Computed values

3C-carborundum (space group F4̄3m) | optB88-vdW | average volume per atom: 10.5 Å^3/atom [measured: volume = 10.35 Å³/atom (diffraction)]